Simulation summary

According to r2SCAN+U, Fe2O3 (P-31c) has a spontaneous magnetization of 0.00 T and an E(lowest non-FM order) − E(FM) of -261 meV per magnetic atom. In experiments on Fe2O3 (γ, spinel, Fd-3m), the saturation magnetisation is 0.52 T (293 K).

According to r2SCAN+rVV10, I2 O5 Sc2 Sr3 (I4/mmm, No. 139) has a shear modulus μ of 31 GPa and a Young's modulus of 77 GPa.

At the DFT-r2SCAN level, Na2PbP4O12 (Cmme) shows a cell volume per atom of 13.3 Å³/atom.

According to r2SCAN+rVV10, Cr1 Mn3 O8 Rb1 (R-3m, No. 166) has a bulk elastic modulus of 61 GPa.

At the DFT-PBE level, Ga2 Gd1 (P6/mmm, No. 191) shows a shear modulus μ of 53 GPa and a Young's modulus of 126 GPa.

At the r2SCAN+U+rVV10 level, Cl15 Li11 Mn2 (Immm, No. 71) shows a maximum on-site magnetic moment of 4.38 μ_B, a spontaneous magnetization of 0.00 T and an E(lowest non-FM order) − E(FM) of -18.9 meV per magnetic atom.

At the r2SCAN+U level, Co2O3 (C2/m) shows a maximum on-site magnetic moment of 2.75 μ_B, a spontaneous magnetization of 0.00 T and an E(lowest non-FM order) − E(FM) of -147.7 meV per magnetic atom.

According to DFT-PBE, Cr1 Cs5 S4 (P4$_{2}$/nmc, No. 137) has a ΔE$_{f}$ of -0.93 eV atom⁻¹.

According to PBE0, α-FeSO$_{4}$ has an electronic band gap at the PBE0 level of 4.76 eV.

At the DFT-HSE06 level, elpasolite Cs$_{2}$LiYBr$_{6}$ shows a calculated energy gap of 5.28 eV. As measured, it has a band gap of 5.7 eV.

At the PBEsol+DMFT at 600 K, paramagnetic level, Ba2 Cr1 O6 Os1 (P6$_{3}$mc, No. 186) (double counting: following, kelvin: 600) shows a DMFT gap in the paramagnetic phase of 0.0 eV, a maximum single-axis long-lived local moment of the paramagnetic phase from DMFT of 2.0 μ_B and a largest single-axis instantaneous local moment from dynamical mean-field theory of 2.56 μ_B.

At the DFT-r2SCAN level, Nb1 O6 Rh1 Sr2 (P2$_{1}$/c, No. 14) shows a total magnetic moment per atom of 0.00 μ_B/atom.

According to DFT-PBE, Cl2 S2 Ta1 (C2/m, No. 12) has a cell volume per atom of 26.7 Å³/atom.

At the DFT-r2SCAN level, Cr2 Mn1 O6 (Pnnm, No. 58) shows a ΔE$_{f}$ of -2.12 eV atom⁻¹.

According to DFT-r2SCAN, Al3 Dy1 (Pm-3m, No. 221) has a cell volume per atom of 18.9 Å³/atom.

At the DFT-r2SCAN level, In2 Mg1 P4 Si1 (I-42m, No. 121) shows a cell volume per atom of 23.2 Å³/atom.

According to DFT-r2SCAN, CdGeO3 (C222) has a ΔE$_{f}$ of -1.51 eV atom⁻¹.

At the optB86b-vdW level, Br2 H2 O1 (P2$_{1}$, No. 4) shows a cell volume per atom of 18.8 Å³/atom.

According to r2SCAN+U, Fe11 Na1 O16 (Cm, No. 8) has a total magnetic moment per atom of 0.46 μ_B/atom.

According to DFT-r2SCAN, Ag2 Cs1 H3 (P-62m, No. 189) has a calculated density of 4.63 g cm⁻³, a signed distance to the hull of all other phases (positive above) of 94 meV atom⁻¹ and a cohesive energy per atom of 2.23 eV atom⁻¹.

According to r2SCAN+U, Ba1 Fe1 O3 (I4/mcm, No. 140) has a total magnetic moment per atom of 0.80 μ_B/atom. Experiment gives Ba1 Fe1 O3 (cubic perovskite, Pm-3m) a saturation moment per atom of 0.7 μB (powder, in a saturating field, magnetisation).

At the DFT-r2SCAN level, Co1 La1 O3 (P-1, No. 2) shows a smallest principal effective mass of holes of 3.04 m_e, a highest hole effective mass in any crystal direction of 6.33 m_e, a m*$_{DOS}$,h of 7.20 m_e, a splitting between the top two valence bands at the VBM of 0.39 eV, a smallest separation ΔE$_{min}$ to the next band for near-edge hole states of 0.02 eV and an absolute VBM offset between spin channels of 0.09 eV.

According to DFT-HSE06, Al2 Cs2 O7 Sb2 (P-3m1, No. 164) has a ΔE$_{f}$ of -2.12 eV atom⁻¹.

According to r2SCAN+U, Ca1 O4 U1 (R-3m, No. 166) has a total magnetic moment per atom of 0.00 μ_B/atom.

According to DFT-r2SCAN, Co3 Ge1 In1 Sn1 (Cmmm, No. 65) has a calculated density of 8.16 g cm⁻³, a signed distance to the hull of all other phases (positive above) of 115 meV atom⁻¹, a cohesive energy per atom of 3.88 eV atom⁻¹ and an electronic DOS g(E$_{F}$) of 0.53 per eV per atom.

According to r2SCAN+U, F1 Ga1 Mn2 Na2 O4 (R-3m, No. 166) has a total magnetic moment per atom of 0.00 μ_B/atom.

At the DFT-r2SCAN level, Ir4 Li3 Pd2 Tc3 (P-6m2, No. 187) shows a shear modulus μ of 80 GPa and a Young's modulus of 209 GPa.

According to an independent-particle absorption spectrum (r2SCAN, shifted to HSE06's gap), HfO2 (Pca21) (gap: HSE06, wavelength: 589, thickness: 500) has an Abbe number of 50.3.

At the DFT-HSE06 level, InSnBr3 (Cmcm) shows a calculated energy gap of 2.23 eV.

At the r2SCAN+rVV10 level, trigonal Te shows an interchain binding energy of 174 meV/Å.

At the DFT (LDA) level, KOH·2H2O (P4mm) (compare: mixture) shows a LDA equilibrium volume of 8.10 Å³/atom and an E$_{f}$ (LDA) of -1.432 eV atom⁻¹. Experiment gives KOH(H2O)2 (phase not stated) a formation enthalpy of -251.2 kcal/mol (298.15 K).

According to DFT-r2SCAN, Li1 Sb1 Yb1 (P-62m, No. 189) has a cell volume per atom of 24.2 Å³/atom.